Calculations on Co₈Mn₇CrS₁₆ (space group P4̄, tetragonal) with DFT-HSE06 yield a theoretical electronic band gap of 1.43 eV.

Calculations on SrO2 (space group P3121) with DFT-r2SCAN yield a theoretical electronic band gap of 4.02 eV.

Calculations on Ti₇Cd₂Ga₂B₈ (space group Pmn2₁, orthorhombic) with DFT-r2SCAN yield a theoretical electronic band gap of 0.00 eV.

Calculations on Li₃Hg₂Zn₇In₃S₁₅ (space group Cm, monoclinic) with DFT-HSE06 yield a theoretical electronic band gap of 2.60 eV.

Calculations on Mg₃WN₄ (space group P6₃mc, hexagonal) with DFT-HSE06 yield a theoretical electronic band gap of 4.73 eV.

Calculations on CaPbSn₂O₆ (space group Pmc2₁, orthorhombic) with DFT-HSE06 yield a theoretical electronic band gap of 3.14 eV.

With DFT-r2SCAN, we obtain for RhZnAl₂ (space group Fm3̄m, cubic) a theoretical electronic band gap of 0.00 eV.

Calculations on ordered Sc₀.₈In₀.₂N (space group I4/m, tetragonal) with DFT-r2SCAN yield a theoretical electronic band gap of 1.32 eV.

Calculations on LiCuFe₄O₈ (space group P4₃2₁2, tetragonal) with r²SCAN+U yield a theoretical electronic band gap of 1.06 eV.

With DFT-PBEsol, we obtain for MgNiIr (space group Imma, orthorhombic) a theoretical electronic band gap of 0.00 eV.

With DFT-HSE06, we obtain for CaLa23V7BO48 (space group Pm) a theoretical electronic band gap of 2.16 eV.

With DFT-HSE06, we obtain for Ti13W2O32 (space group C2) a theoretical electronic band gap of 3.42 eV.

Calculations on Cd₂GeAs₄ (space group Pnma, orthorhombic) with DFT-HSE06 yield a theoretical electronic band gap of 0.67 eV.

With r²SCAN+rVV10, we obtain for MgScSi₂Te₆ (space group R3, rhombohedral) a theoretical electronic band gap of 0.00 eV.

With DFT (LDA), we obtain for Li₂PrAlO₄ (space group I4̄2m, tetragonal) (remark: 4f levels left out) a theoretical electronic band gap of 4.57 eV.

Calculations on PrTh5H3Se10 (space group P21/m) with DFT-HSE06 (remark: 4f levels left out) yield a theoretical electronic band gap of 1.55 eV.

With DFT-r2SCAN, we obtain for BaCa₃La₆Sc₄Mg₆Ge₁₀H₆ (space group P4mm, tetragonal) a theoretical electronic band gap of 0.00 eV.

With DFT-HSE06, we obtain for Rb₃Ca₂Cl₇ (space group I4/mmm, tetragonal) a theoretical electronic band gap of 6.33 eV.

Calculations on YbAlV₂O₈ (space group C2/m, monoclinic) with DFT-HSE06 yield a theoretical electronic band gap of 4.20 eV.

With DFT-HSE06, we obtain for LiCa2IO6 (space group R-3) a theoretical electronic band gap of 5.03 eV.

Calculations on TiAu (space group Cmcm) with DFT-r2SCAN yield a theoretical electronic band gap of 0.00 eV.

Calculations on Nb₅S₈ (space group C2/m, monoclinic) with r²SCAN+rVV10 yield a theoretical electronic band gap of 0.00 eV.

With DFT-r2SCAN, we obtain for CsY₃Al₄Te₂ (space group P6̄m2, hexagonal) a theoretical electronic band gap of 0.00 eV.

With DFT-HSE06, we obtain for LiLa₄AlO₈ (space group Cmmm, orthorhombic) a theoretical electronic band gap of 3.71 eV.

Calculations on Co₄Zn₃Ga₇ (space group P6₃/mmc, hexagonal) with DFT-HSE06 yield a theoretical electronic band gap of 0.00 eV.

With r²SCAN+U+rVV10, we obtain for plumbojarosite (PbFe₆(SO₄)₄(OH)₁₂) a theoretical electronic band gap of 2.33 eV.

With r²SCANh, we obtain for KY₂PS₂ (space group P3̄m1, trigonal) a theoretical electronic band gap of 1.66 eV.

With DFT-HSE06, we obtain for MnTi₂O₆ (space group Pnnm, orthorhombic) a theoretical electronic band gap of 2.63 eV.

Calculations on WSeS (space group Pnnm, orthorhombic) with DFT-HSE06 yield a theoretical electronic band gap of 1.50 eV. When WSeS (P3m1) is measured, the optical gap is 1.84 eV (film, 1 layer, photoluminescence band centre).

With DFT-r2SCAN, we obtain for KAg3GaTa3O12 (space group R-3m) a theoretical electronic band gap of 0.00 eV.

With DFT-HSE06, we obtain for LiMgAlP₂ (space group Pna2₁, orthorhombic) a theoretical electronic band gap of 2.53 eV.

Calculations on Pb₁₅TcO₁₆ (space group P4mm, tetragonal) with r²SCAN+rVV10 yield a theoretical electronic band gap of 0.49 eV.